DFT results

Crystal  Space group  Case  measured  Method  Remark  Result
GeSiO₄  F4̄3m  -  -  PBE  doubtful  a-axis length 7.779 Å
LaAgTi₂O₆  P4/mmm  +3.6% biaxial strain in the (001) plane  -  PBEsol  -  energy difference ΔE with respect to the unstrained lattice 27.97 meV atom⁻¹; average in-plane stress (tensile positive) 10.54 GPa
LaMn₃F₁₅  R3m  -  -  r²SCAN  -  magnetic moment per atom 0.16 μ_B/atom
Mn2PCl  R3m  -  -  PBE  -  a-axis length 3.703 Å; lattice constant c 18.09 Å; volumetric mass density 4.089 g/cm³; mean NN distance 2.515 Å
In₂GaSb₂As  Cm  -  -  revPBE+D3(BJ)  -  enthalpy of formation -0.08 eV atom⁻¹
Al₄PAs₂Sb  Cm  -  -  PET-MAD-S 1.6+D3(BJ) (machine-learned potential)  without LO-TO splitting  highest optical phonon frequency at Γ 414 cm^-1
PdTaNbS6  -  sheet  -  PBEsol  -  a-axis length 3.229 Å; unit-cell edge length b 17.99 Å; mean NN distance 2.393 Å; thickness between the outermost atoms 3.661 Å; shortest Pd–neighbor distance in the first coordination shell 2.326 Å; maximum first-shell bond length around palladium 2.335 Å
cubic CsCdCl3  Pm-3m  +3% biaxial strain in the (001) plane  -  LDA  -  energy difference ΔE with respect to the unstrained lattice 10.54 meV atom⁻¹; average in-plane stress (tensile positive) 2.188 GPa
NiCu  P6̄m2  -  -  r²SCAN  doubtful: it includes the strain energy of another functional's geometry  relative energy E_rel vs. the CuPt-type polymorph 15.91 meV atom⁻¹
MgZnPI  P3m1  at 2 GPa  -  PBE+D3  -  cell volume per atom 26.8 Å³ per atom
Sn₂Cd₂SSe₃  Pm  on the lattice of Sn2Ge2SSe3  -  LDA  -  near-Fermi-level density of states (DOS, window half-width ≈ 0.2 eV) 0.098 states/eV per atom
LiFeH4  Cmmm  -  -  LDA  doubtful: it includes the strain energy of another functional's geometry  enthalpy of formation -0.08 eV atom⁻¹
SnGe₂O₃  I4/mmm  -  -  PBEsol  -  volumetric mass density 5.080 g/cm³; mean NN distance 2.033 Å; a-axis length 3.257 Å; lattice constant c 19.22 Å; average nearest-neighbor distance at the 6-coordinate O site 2.430 Å
hexagonal gallium(III) nitride  -  -  band gap 3.4 eV (wurtzite, at Γ)  PBEsol  -  computed bandgap energy 1.67 eV
layered hexagonal aluminium nitride  -  +1.5% biaxial strain in the (10-10) plane, other dimensions held  AlN (F-43m): smallest direct gap 5.93 eV (film, spectroscopic ellipsometry)  GW (G0W0 from PBE)  -  computed smallest direct gap 4.439 eV
Ge₅SSe₂Te₂  Cm  -4.5% biaxial strain in the (001) plane, other dimensions held  -  PBEsol  doubtful  energy difference ΔE with respect to the unstrained lattice 37.37 meV atom⁻¹
Ni2Cu3Al2  R3m  -3% biaxial strain in the (0001) plane, other dimensions held  -  PBEsol  -  mean NN distance 2.439 Å; shortest Al–neighbor distance in the first coordination shell 2.406 Å; maximum first-shell bond length around aluminum 2.549 Å
La₄YLuO₉  Cm  -0.5% biaxial strain in the (100) plane  -  PBEsol  -  electron effective mass m* 1.26 m_e
WGeSi₂O₈  P3m1  -  -  PBEsol  -  directionally averaged hole effective mass (harmonic mean) 2.136 m_e
InS  P-6m2  -  InS (β, orthorhombic): smallest direct gap 2.58 eV  HSE06@PBE  -  computed smallest direct gap 1.457 eV
Ni₄SiGe₃  Pm  +2% uniaxial strain along [001]  -  AM05  -  near-Fermi-level density of states (DOS, window half-width ≈ 0.2 eV) 0.317 states/eV per atom
Nb₃CN₂  P6̄m2  -4.5% biaxial strain in the (0001) plane  -  revPBE  -  near-Fermi-level density of states (DOS, window half-width ≈ 0.2 eV) 0.361 states/eV per atom
Ge₂Si₃  R3m  -  -  GFN1-xTB (tight binding)  -  cell volume per atom 22.8 Å³ per atom
rubidium fluoride  P6₃/mmc  -  -  SevenNet-0 (machine-learned potential)  -  energy difference ΔE with respect to the Pm3̄m phase -75.93 meV atom⁻¹